## Si2CGe in P3m1, +2.4% uniaxial strain along [11-20]
DFT (PBEsol) results
DOS within ~0.2 eV of EF: 0.177 states/eV per atom
uniaxial tensile stress (negative in compression): 3.013 GPa

## Ag5CuGaSn in Pmm2, -0.75% uniaxial strain parallel to [100]
DFT (PBE) results
a: 4.643 angstrom
unit-cell parameter b: 5.976 angstrom
unit-cell edge length c: 5.099 angstrom
density: 9.288 g/cc
mean nearest-neighbor separation: 2.835 angstrom
smallest first-neighbour distance of gallium: 2.796 angstrom

## Ta2O5 in Pmm2
DFT (PBEsol) results
volume per atom: 12.4 Å³/atom
lab value: Ta2O5 (Pmmm): volume = 12.73 Å³/atom (diffraction)

## CdS in P63mc, biaxially strained by +1% in the (10-10) plane, cell otherwise fixed
SevenNet-l3i5 (machine-learned potential) results
ΔE vs. the undeformed cell: 1.897 meV atom⁻¹
direction-averaged in-plane stress σip (positive for tension): 1.140 GPa